| Crystal | Space group | System | Method | Result | experiment |
|---|---|---|---|---|---|
| AlScAs$_{2}$ | P4/mmm | - | DFT-PBEsol | lattice constant a 3.763 Å; lattice constant c 5.449 Å; density 4.774 g/cm³; mean distance to the nearest neighbour 2.661 Å; shortest distance from Al to another atom 2.661 Å | - |
| ordered Ba$_{0.5}$Ca$_{0.5}$TiO$_{3}$ | P4/mmm | - | DFT (r2SCAN) | lattice constant a 3.931 Å; lattice constant c 7.848 Å; density 5.055 g/cm³; mean distance to the nearest neighbour 2.107 Å; shortest distance from Ba to its first shell of neighbours 2.779 Å; longest distance from Ba to its first shell of neighbours 2.854 Å | - |
| AgHf$_{2}$ | I4/mmm | biaxially strained by -1.5% in the (001) plane | DFT-PBEsol | lattice constant a 3.130 Å; lattice constant c 12.06 Å; density 13.06 g/cm³; mean distance to the nearest neighbour 2.976 Å; shortest distance from Ag to its first shell of neighbours 2.976 Å; longest distance from Ag to its first shell of neighbours 3.130 Å | - |
| In$_{3}$Ni$_{2}$ | P$\bar{3}$m1 | biaxially strained by +1% in the (0001) plane | DFT-PBE | lattice constant a 4.476 Å; lattice constant c 5.336 Å; density 8.283 g/cm³; mean distance to the nearest neighbour 2.650 Å; shortest distance from Ni to its first shell of neighbours 2.640 Å; longest distance from Ni to its first shell of neighbours 2.986 Å | unstrained In3Ni2 (δ', D5_13, P-3m1): a = 4.387, c = 5.295 Å |
| MoWSiN | Pmm2 | uniaxial strain ∥ [010]: +1% | DFT-PBE | lattice constant a 2.804 Å; lattice constant b 3.019 Å; lattice constant c 6.151 Å; density 10.27 g/cm³; mean distance to the nearest neighbour 2.279 Å; shortest distance from Mo to its first shell of neighbours 2.190 Å | - |
| GeSn2C3 | P3m1 | at 4 GPa | rev-vdW-DF2 | lattice constant a 3.013 Å; lattice constant c 11.12 Å; density 6.573 g/cm³; mean distance to the nearest neighbour 1.972 Å; shortest distance from C to its first shell of neighbours 1.447 Å; longest distance from C to its first shell of neighbours 1.819 Å | - |
| AlGa$_{2}$As$_{3}$ | Imm2 | uniaxial strain ∥ [010]: -1.6% | DFT-PBEsol | lattice constant a 4.027 Å; lattice constant b 11.88 Å; lattice constant c 5.726 Å; density 4.743 g/cm³; mean distance to the nearest neighbour 2.451 Å; shortest distance from As to its first shell of neighbours 2.448 Å | - |
| CrSBr | Pmmn | - | rVV10 | lattice constant a 3.571 Å; lattice constant b 4.773 Å; lattice constant c 7.928 Å; density 4.029 g/cm³; mean distance to the nearest neighbour 2.452 Å | a = 3.511, b = 4.746, c = 7.916 Å (orthorhombic layered, 10 K, quoted from earlier measurement, on the paper's own axes), density 4.099 g/cm³ (single crystal, 294 K, X-ray density, single-crystal X-ray diffraction) |
| ordered Sn$_{0.125}$Si$_{0.375}$Ge$_{0.5}$ | Amm2 | biaxially strained by -2.4% in the (010) plane | DFT-PBE | lattice constant a 3.969 Å; lattice constant b 8.258 Å; lattice constant c 11.26 Å; density 4.442 g/cm³; mean distance to the nearest neighbour 2.431 Å; shortest distance from Sn to its first shell of neighbours 2.552 Å | - |
| CrN | I4/mmm | +2.4% biaxial strain in the (001) plane | DFT (LDA) | lattice constant a 2.912 Å; lattice constant c 3.979 Å; density 6.496 g/cm³; mean distance to the nearest neighbour 1.990 Å; shortest distance from N to its first shell of neighbours 1.990 Å; longest distance from N to its first shell of neighbours 2.059 Å | unstrained CrN (fcc, Fm-3m): density 6.12 g/cm³ |
| Mn6SnBi | P-6m2 | -3% biaxial strain in the (11-20) plane | DFT-PBE | lattice constant a 5.452 Å; lattice constant c 4.203 Å; density 9.810 g/cm³; mean distance to the nearest neighbour 2.503 Å; shortest distance from Sn to its first shell of neighbours 2.728 Å; longest distance from Sn to its first shell of neighbours 2.850 Å | - |
| Pb2SrIrO6 | Fm-3m | at 9 GPa | DFT-PBEsol | lattice constant a 8.230 Å; density 9.415 g/cm³; mean distance to the nearest neighbour 2.113 Å; shortest distance from Sr to its first shell of neighbours 2.252 Å; longest distance from Sr to its first shell of neighbours 2.252 Å; change in volume -6.234 % | - |
| Tl2Ga2SeTe3 | Fmm2 | at 4.5 GPa | DFT-PBE | lattice constant a 6.617 Å; lattice constant b 11.36 Å; lattice constant c 11.49 Å; density 7.767 g/cm³; mean distance to the nearest neighbour 2.743 Å; mean distance from the Tl site to its 10 nearest neighbours 3.389 Å | - |
| Zr2FeBiTe2 | P-4m2 | - | DFT-PBEsol | lattice constant a 3.938 Å; lattice constant c 8.576 Å; density 8.769 g/cm³; mean distance to the nearest neighbour 2.898 Å; shortest distance from Te to its first shell of neighbours 2.955 Å; longest distance from Te to its first shell of neighbours 3.123 Å | - |
| Mn6In2CN | P4/mmm | -0.5% biaxial strain in the (001) plane | DFT-PBEsol | lattice constant a 3.820 Å; lattice constant c 7.704 Å; density 8.644 g/cm³; mean distance to the nearest neighbour 2.066 Å; shortest distance from C to its first shell of neighbours 1.910 Å; longest distance from C to its first shell of neighbours 1.951 Å | - |
| L10 FePd | P4/mmm | ISPIN = 1 | DFT-PBEsol | lattice constant a 2.600 Å; lattice constant c 3.634 Å; density 10.96 g/cm³; mean distance to the nearest neighbour 2.585 Å | FePd (L1_0, P4/mmm): a = 2.73, c = 3.73 Å (small primitive tetragonal cell) |
| ordered In$_{0.75}$Al$_{0.25}$Sb | R3m | biaxially strained by +1.5% in the (0001) plane | DFT-PBEsol | lattice constant a 4.619 Å; lattice constant c 88.23 Å; density 5.246 g/cm³; mean distance to the nearest neighbour 2.778 Å; shortest distance from Sb to its first shell of neighbours 2.670 Å; longest distance from Sb to its first shell of neighbours 2.834 Å | - |
| NiPdPt$_{2}$Fe$_{2}$ | Cm | uniaxial strain ∥ [100]: +3.6% | DFT (LDA) | lattice constant a 8.455 Å; lattice constant b 3.695 Å; lattice constant c 5.222 Å; density 14.23 g/cm³; mean distance to the nearest neighbour 2.592 Å; shortest distance from Pt to its first shell of neighbours 2.586 Å | - |
| TiNbCSi | P4/mmm | - | DFT-PBE | lattice constant a 3.346 Å; lattice constant c 4.893 Å; density 5.482 g/cm³; mean distance to the nearest neighbour 2.366 Å; shortest distance from Si to its first shell of neighbours 2.366 Å; longest distance from Si to its first shell of neighbours 2.447 Å | - |
| LaNiC2 | Amm2 | - | DFT-PBEsol | lattice constant a 3.942 Å; lattice constant b 4.530 Å; lattice constant c 6.043 Å; density 6.821 g/cm³; mean distance to the nearest neighbour 1.863 Å | a = 3.957, b = 4.561, c = 6.199 Å (orthorhombic CeNiC2 type, 300 K, neutron powder diffraction, on the paper's own axes) |
| Li2MnF6 | P42/mnm | - | DFT-PBEsol | lattice constant a 4.570 Å; lattice constant c 8.781 Å; density 3.311 g/cm³; mean distance to the nearest neighbour 1.857 Å | - |
| SnHfPb$_{2}$O$_{6}$ | Fm$\bar{3}$m | under 4.5 GPa pressure | DFT (r2SCAN) | lattice constant a 8.132 Å; density 9.976 g/cm³; mean distance to the nearest neighbour 2.198 Å; mean distance from the Pb site to its 12 nearest neighbours 2.875 Å | - |
| Ti$_{2}$CAl | R$\bar{3}$m | under 2 GPa pressure | DFT-PBE | lattice constant a 3.054 Å; lattice constant c 20.58 Å; density 4.038 g/cm³; mean distance to the nearest neighbour 2.299 Å; mean distance from the Al site to its 12 nearest neighbours 2.970 Å | Ti2CAl (211 MAX phase, P63/mmc) at ambient pressure: density 4.1 g/cm³ |
| Ni$_{2}$CoFe | Fm$\bar{3}$m | - | DFT-PBEsol | lattice constant a 5.563 Å; density 8.959 g/cm³; mean distance to the nearest neighbour 2.409 Å | - |